Simulation summary

According to PBEsol, zinc blende germanium carbide (F$\bar{4}$3m) ((001)-plane biaxial strain: +1%) has a static permittivity of 11.1.
Measurements on Hf0.5Zr0.5O2 (alloy, Pca21) find a static permittivity of 36 (10 nm film, 1 kHz, zero bias, oxygen-rich (10 s ozone dose), ferroelectric, small-signal capacitance). At the PBEsol level, ordered Hf$_{0.5}$Zr$_{0.5}$O$_2$ (Cmmm) ((001)-plane biaxial strain: -2%) shows a static permittivity of 29.9.
According to PBE+D3(BJ), ScAgCl$_4$ (P2/m) has a static permittivity of 8.6.
Experiment gives LuTaO4 (P2/c) a static permittivity of 16.2 (M'-type fergusonite, P2/a, ceramic, 300 K, infrared reflectivity fit). At the PBEsol level, M'-type lutetium tantalate shows a static permittivity of 17.7.
According to PBE, ordered Ga$_{0.25}$Sc$_{0.75}$N (Pmm2) (under an applied pressure of 8 GPa) has a static permittivity of 76.1.
At the PBEsol level, ordered ZnSe$_{0.25}$Te$_{0.75}$ (Pm) (remark: doubtful) shows a static permittivity of 11.0.
According to PBE+D3(BJ), SnPtS2Se2 (Pm) (remark: doubtful) has a static permittivity of 22.4.
When LaOCl (P4/nmm) is measured, the static permittivity is 10.8 (nanostructure, along c). At the PBE level, tetragonal LaOCl (P4/nmm) shows a static permittivity of 17.8.